First-principles data

[r²SCAN+rVV10] Ge(SH)2S [Imm2]: calculated band-gap energy = 1.52 eV
[hybrid DFT (HSE06)] VMgO₃ [Pnma, no. 62]: calculated band-gap energy = 1.98 eV
[hybrid DFT (HSE06)] Co₄DyBaO₇ [Cmc2₁, no. 36] (remark: 4f levels left out): calculated band-gap energy = 2.15 eV
[hybrid DFT (HSE06)] Pb2OsO5(OH) [Cm]: calculated band-gap energy = 1.28 eV
[hybrid DFT (HSE06)] YLaS₃ [P2₁/m, no. 11]: calculated band-gap energy = 1.54 eV; vs experiment: band gap 2.0 eV (at an unstated temperature)
[DFT (r2SCAN)] Pt₂La₃Ca₂ [C2/m, no. 12]: calculated band-gap energy = 0.00 eV
[hybrid DFT (HSE06)] Ni₃FeP₄O₁₆ [Pm, no. 6]: calculated band-gap energy = 0.49 eV
[DFT (r2SCAN)] Zr₂Sc [Cmcm, no. 63]: calculated band-gap energy = 0.00 eV
[DFT (r2SCAN)] InHf₄C₂Te [P-6m2, no. 187]: calculated band-gap energy = 0.00 eV
[hybrid DFT (HSE06)] Gd₃Cu₂CmO₈ [P4mm, no. 99]: calculated band-gap energy = 1.89 eV
[hybrid DFT (HSE06)] Ga₄MnZnS₈ [P-4, no. 81]: calculated band-gap energy = 3.43 eV
[hybrid DFT (HSE06)] MgAg₆S₄ [P4₂/nmc, no. 137]: calculated band-gap energy = 1.56 eV
[hybrid DFT (HSE06)] ordered ScSI₀.₅Br₀.₅ [Pmm2, no. 25]: calculated band-gap energy = 2.69 eV
[hybrid DFT (HSE06)] W₂Ba₄Na₂O₁₁ [Amm2, no. 38]: calculated band-gap energy = 4.85 eV
[r²SCAN+U+rVV10] VIn₂LiCl₅ [Cmc2₁, no. 36]: calculated band-gap energy = 1.62 eV
[hybrid DFT (HSE06)] FeH₂Br₅ [P2₁/m, no. 11]: calculated band-gap energy = 2.56 eV